- LaCe₂In₂ in Imm2, orthorhombic, under uniaxial strain of -1.6% in the [100] direction: GGA-PBEsol mean atomic volume 28.5 Å³/atom
- H₃PO₄ in Cm, monoclinic, under 1 GPa pressure: HSE06+D3 (remark: doubtful) hole effective mass (harmonic mean over directions) 3.333 m₀
- Hg₂Mn₂SeTe₃ in P3m1, trigonal: HSE maximum local spin moment 4.533 μB
- Zr2MnIn in P4/mmm, at 7.5 GPa: PBEsol+DMFT max. long-lived d moment (PM state) 2.938 μB, largest instantaneous d-electron local moment 3.260 μB
- Ti₂MnRh₂NiGa₂ in P4̄m2, tetragonal: PET-OMat-S (machine-learned potential) minimum optical phonon frequency ω_min at the Γ point (imaginary modes negative) 122.4 cm⁻¹
- Zr₂V₂Ge₃ in C2/m, monoclinic: PET-OMAD-S (machine-learned potential) compression modulus 137 GPa
- rocksalt TaC in Fm3̄m, cubic: rVV10 mean density of states in a window of roughly ±0.2 eV centred on E_F 0.318 states/eV per atom, average band velocity magnitude at E_F 9.514 10⁵ m/s
- delafossite CuGaO2 in R-3m, +3.38% shear strain between [1-100] and [0001]: B3LYP theoretical E_g (direct) 4.094 eV [experiment: unstrained CuGaO2 (Pna21): band gap 1.47 eV (powder, diffuse reflectance absorption edge)]
- Ta2GaSe2 in R-3m, +1.5% biaxial strain in the (0001) plane, other dimensions held: LDA mean density of states in a window of roughly ±0.2 eV centred on E_F 0.462 states/eV per atom
- Li2CdSn in F-43m: r²SCAN minimum optical phonon frequency ω_min at the Γ point (imaginary modes negative) 126.8 cm⁻¹
- Hf₂ZrCr₃N₆ in P6̄2m, hexagonal: r²SCAN (remark: doubtful: the average over energy may be far from the value at the Fermi level itself, and can even change the other way) mean density of states in a window of roughly ±0.4 eV centred on E_F 0.638 states/eV per atom
- Cu₂ZnO₄ in I4₁/a, tetragonal, -1.2% (001) biaxial strain: PET-MAD-S 1.6 (machine-learned potential) mean atomic volume 9.5 Å³/atom